Crystal & Space group & Case & Theory & Remark & Result & experimental value \\
\hline
RuRh$_{2}$Al$_{3}$ & P-3m1 & - & PBEsol & - & volume per atom 13.1 A^3/atom & - \\
CdZn$_{2}$S$_{2}$Te & P3m1 & - & PBEsol & - & unit-cell edge length a 4.073 Å; c lattice constant 9.993 Å; density 5.030 g/cc; average nearest-neighbor distance ⟨d$_{NN}$⟩ 2.425 Å & - \\
AlB2-type HfB$_{2}$ & - & 7.5 GPa & PBEsol & without LO-TO splitting & highest Γ-point phonon frequency 849 cm-1 & - \\
half-Heusler LuNiBi & - & - & PET-OMat-S (machine-learned potential) & - & volume per atom 21.8 A^3/atom & - \\
ZrWTi$_{2}$C$_{4}$ & I-4m2 & - & PBEsol & - & enthalpy of formation -0.70 eV/atom & - \\
tetragonal PbTiO$_{3}$ & - & (001) plane strained biaxially by -1.6% & r2SCAN & - & calculated electronic band gap 2.08 eV & - \\
alpha-CsCl & Pm-3m & - & GW (G₀W₀@PBE) & - & calculated electronic band gap 7.77 eV & band gap 8.3 eV \\
BaH$_{2}$ & Fm-3m & - & PBEsol & - & G$_{H}$ 17.77 GPa; isotropic Young's modulus in the Voigt–Reuss–Hill (VRH) scheme 44.67 GPa; C$_{11}$ 50.84 GPa; C$_{12}$ 20.56 GPa; C$_{44}$ 19.77 GPa & - \\
Mo3Ag & Pm-3m & - & r2SCAN & - & enthalpy of formation 0.44 eV/atom & - \\
zinc-blende ZnS & F-43m & +2.25% shear strain between [001] and [110] & LDA & - & calculated min. direct gap 1.990 eV & unstrained ZnS (zincblende, F-43m): band gap 3.68 eV (300 K) \\
Cu$_{2}$O & Pn-3m & - & GW (G₀W₀@LDA) & - & calculated min. direct gap 1.404 eV & band gap 2.2 eV (0 K) \\
wurtzite InSb & - & hexagonal wurtzite as starting point & PBEsol & without LO-TO splitting & highest Γ-point phonon frequency 175 cm-1 & InSb (zinc blende, F-43m): highest zone-centre phonon 180 cm⁻¹ (Raman spectroscopy) \\
K4ZnAs2 & R-3m & at 1.5 GPa & HSE06@PBE & - & calculated electronic band gap 1.53 eV & - \\
LiYS$_{2}$ & R-3m & - & PET-OMAD-S (machine-learned potential) & - & G$_{H}$ 31.16 GPa; isotropic Young's modulus in the Voigt–Reuss–Hill (VRH) scheme 77.70 GPa; C$_{11}$ 115.1 GPa; C$_{12}$ 32.06 GPa; C$_{13}$ 25.06 GPa; C$_{33}$ 76.23 GPa & - \\
zinc-blende CdS & F-43m & (110) plane strained biaxially by +2.25% & PBEsol & - & volume per atom 25.2 A^3/atom & unstrained CdS (F-43m): volume 24.81 Å³/atom (diffraction) \\
A15 V$_{3}$Si & - & - & WC & - & calculated electronic band gap 0.00 eV & band gap 0 eV (a metal, no gap) \\